* Heusler Ni$_2$NbGa [Fm$\bar{3}$m, no. 225], (311) face, NSP calculation: r2SCAN E$_{surf}$ 2.22 J/m2
* HgIn2O4 [Fd-3m]: HSE06 calculated electronic band gap 1.62 eV
* Al$_2$GeS [Pna2$_1$, no. 33]: r2SCAN shear modulus G 38 GPa, elastic modulus 95 GPa
* Sr$_3$Fe$_2$MoO$_9$ [C2/m, no. 12]: HSE06 calculated minimum direct band gap 2.28 eV
* Ag2ZnGeS4 [I-42m, no. 121]: r2SCAN+rVV10 a-axis lattice thermal conductivity at room temperature (r2SCAN, phonon BTE) 1.31 W/mK, b-axis κ$_l$ at room temperature obtained by solving the BTE with the r²SCAN functional 1.31 W/mK, lattice contribution to the c-axis thermal conductivity at room temperature from Boltzmann transport theory at the r2SCAN level 0.61 W/mK, phonon mean free path at 50% cumulative lattice thermal conductivity at room temperature (BTE, r2SCAN) 4.9 nm, lattice contribution to the thermal conductivity at room temperature (directional average, single isotope per element, r2SCAN + BTE) 1.09 W/mK, four-phonon contribution to the total scattering rate of heat-carrying phonons at room temperature (BTE, r2SCAN) 25.1 %
* Ba$_3$Ga$_2$Ge$_2$ [Immm, no. 71]: r2SCAN bulk modulus K 37 GPa
* CaCe(AsO$_4$)$_2$ [I$\bar{4}$m2, no. 119]: r2SCAN+rVV10 ρ 4.73 g/cc, energy relative to competing phases -1 meV/atom, cohesive energy 5.40 eV atom⁻¹
* Y$_4$C$_5$ [Pbam, no. 55], (110) face: r2SCAN+rVV10 E$_{surf}$ 1.33 J/m2
* Zr$_4$AsTe$_5$ [P3m1, no. 156]: r2SCAN+rVV10, from the Fermi surface average Drude plasma frequency 2.71 eV
* KInO$_2$ [R$\bar{3}$m, no. 166]: HSE06+D3 calculated minimum direct band gap 4.11 eV, calculated band gap with SOC 3.96 eV, ρ 5.53 g/cc, energy relative to competing phases -139 meV/atom
* CaBe2N2 [I4/mcm], gap: HSE06, wavelength: 589, thickness: 500: r2SCAN with independent particles and HSE06's gap, at 589 nm real part of the refractive index at 589 nm (provided the direct gap exceeds the photon energy) 2.18, birefringence at 589 nm (if below the direct band gap) 0.079
* VRu$_4$Ga$_3$ [R$\bar{3}$m, no. 166]: r2SCAN shear modulus G 112 GPa, elastic modulus 290 GPa
* FeCo$_4$Al$_3$ [P4/mmm, no. 123]: G0W0@PBEsol electron lifetime at 2 eV (G0W0 on PBEsol) 4.0 fs, electron inelastic mean free path at 2 eV (G0W0 on top of PBEsol) 2.6 nm, electron inelastic mean free path at 5 eV (G0W0 on top of PBEsol) 1.5 nm, G0W0/PBEsol hot-hole lifetime at 2 eV 3.9 fs, hole inelastic mean free path at 2 eV (G0W0 on top of PBEsol) 0.5 nm, ratio of majority-spin to minority-spin electron inelastic mean free paths at 2 eV (G0W0 on PBEsol) 2.93
* cubic zirconium pyrovanadate [Pa$\bar{3}$, no. 205]: r2SCAN ν of the most intense IR absorption 793 cm^-1, integrated molar absorption coefficient of the strongest IR line 10961 km/mol per formula unit, ΣI_IR/V (all modes) 114.50 km/mol per Å³, relative contribution of the strongest band to the total infrared intensity 54 %, maximum zone-center phonon frequency without the nonanalytic correction 1046 cm^-1 [measured: highest zone-centre phonon 1023 cm⁻¹ (powder, 295 K, Raman)]
* kochkarite (PbBi$_4$Te$_7$), temperature: 600, bands: hse06: Boltzmann transport with scattering in proportion to the density of states (r2SCAN's bands fitted to HSE06's, with spin-orbit coupling) thermopower of the undoped material at 600 K with DOS-proportional scattering 6 uV/K
* Ca$_2$Ir$_2$Si$_2$B [C2/m, no. 12]: r2SCAN r²SCAN fraction of the positive part of CTE(300 K) compensated by modes with γ$_i$ < 0 0.00 %, mean linear thermal expansion coefficient at room temperature within the full quasi-harmonic approximation (r2SCAN) 9.5 10⁻⁶/K
* Al$_2$SiTe [I$\bar{4}$2d, no. 122]: a fit to the RPA's screening (on r2SCAN's bands) inverse screening length 1.14 Å⁻¹
* pseudowollastonite-type BaGeO3 [C2/c], (10-1) surface: r2SCAN ionisation energy 6.18 eV
* Gd3ZnAlS7 [P63, no. 173], temperature: 300, mass of: Zn, mass: 16.0: Boltzmann equation in r2SCAN, with Zn's mass set to 16 r²SCAN BTE mode-averaged phonon linewidth normalized by frequency at room temperature with mass substitution on one element 2.04 %, off-diagonal share of the phonon thermal conductivity at room temperature from r2SCAN Boltzmann transport with one atomic species assigned a different mass 14.28 %, relative weight of four-phonon processes in the scattering of heat-conducting phonons at room temperature after changing the mass of one atomic species (r2SCAN Boltzmann transport) 6.2 %, κ-weighted median phonon MFP at room temperature with mass substitution on one element (Boltzmann transport, r2SCAN meta-GGA) 31.0 nm
* double perovskite Sr$_2$ScSbO$_6$ [P2$_1$/c, no. 14]: HSE06 κ$_L$ along a at room temperature (HSE06, BTE) 3.53 W/mK, HSE06 phonon thermal conductivity in the b direction at room temperature from Boltzmann transport theory 3.83 W/mK, κ$_L$,c (300 K, BTE, HSE06) 3.52 W/mK, mean free path above which phonons carry half of the heat at room temperature (Boltzmann transport, HSE06) 24.0 nm, average isotopically pure lattice thermal conductivity at room temperature (BTE, HSE06) 3.64 W/mK, relative contribution of four-phonon processes to the scattering of heat-carrying modes at room temperature, from the Boltzmann transport equation with HSE06 12.0 %
* Rb$_2$MnCl$_6$ [Fm$\bar{3}$m, no. 225]: r2SCAN ρ 3.00 g/cc, energy relative to competing phases -80 meV/atom, cohesive energy 3.14 eV atom⁻¹
* Hf2ZrAlN [Cmcm], (130) surface: r2SCAN E$_{surf}$ 1.92 J/m2
* CeNi$_2$Al [P6$_3$/mmc, no. 194]: the Boltzmann equation for a metal (r2SCAN, scaled by Ziman's formula, with PBEsol's spin-orbit correction) r2SCAN Ziman electron-phonon resistivity at 77 K, SOC-corrected where applicable 5.03 μΩ·cm
* Cr2F5 [C2/c]: r2SCAN+U+rVV10 average volume per atom 12.4 A^3/atom [measured: volume 12.85 Å³/atom (diffraction)]